{"compound": "H3P7O9", "space_group": "P1, #1", "method": "r²SCAN", "cell volume per atom [Å3/atom]": 19.6}
{"compound": "Ca3Ga2Sn3O12", "space_group": "I-42d, #122", "method": "r²SCAN", "cell volume per atom [Å3/atom]": 12.8}
{"compound": "BaPb2As2", "space_group": "R-3m", "method": "vdW-DF3-opt2", "cell volume per atom [Å3/atom]": 31.9}
{"compound": "La4Nb6O19", "space_group": "I222", "method": "r²SCAN", "cell volume per atom [Å3/atom]": 12.9}
{"compound": "NaAsS2", "space_group": "R-3, #148", "method": "HSE06", "cell volume per atom [Å3/atom]": 25.4, "lab value": "NaAsS2 (P21/c): volume = 23.13 Å³/atom (diffraction)"}
{"compound": "CaBr2", "space_group": "Pa-3, #205", "method": "r2SCAN+rVV10", "cell volume per atom [Å3/atom]": 30.1, "lab value": "CaBr2 (Pnnm): volume = 32.74 Å³/atom (diffraction)"}
{"compound": "Mg4NbRh4Ga", "space_group": "Amm2, #38", "method": "r²SCAN", "cell volume per atom [Å3/atom]": 15.6}
{"compound": "CsSc6Mg6B18", "space_group": "P-62m, #189", "method": "r2SCAN+rVV10", "cell volume per atom [Å3/atom]": 14.7}
{"compound": "Zn2Hf5O12", "space_group": "P-1, #2", "method": "PBE0", "cell volume per atom [Å3/atom]": 11.6}
{"compound": "AgZn2AlTe4", "space_group": "Pmn21, #31", "method": "r²SCAN", "cell volume per atom [Å3/atom]": 29.7}
{"compound": "AgBiS2", "space_group": "Pnma, #62", "method": "r²SCAN", "cell volume per atom [Å3/atom]": 25.3, "lab value": "AgBiS2 (P-3m1): volume = 22.79 Å³/atom (diffraction)"}
{"compound": "CaHf(BO3)2", "space_group": "R-3", "method": "HSE06", "cell volume per atom [Å3/atom]": 11.3}
{"compound": "BaSrMg4N4", "space_group": "P-3m1, #164", "method": "r2SCAN+rVV10", "cell volume per atom [Å3/atom]": 14.9}
{"compound": "ZnZr4N3", "space_group": "P63/mmc, #194", "method": "r²SCAN", "cell volume per atom [Å3/atom]": 14.1}
{"compound": "In5O5(OH)Cl4", "space_group": "P21/m", "method": "optB86b-vdW", "cell volume per atom [Å3/atom]": 17.3}
{"compound": "GaTi14NbO32", "space_group": "I-4m2, #119", "system": "spin polarisation off", "method": "r2SCAN+U", "cell volume per atom [Å3/atom]": 11.6}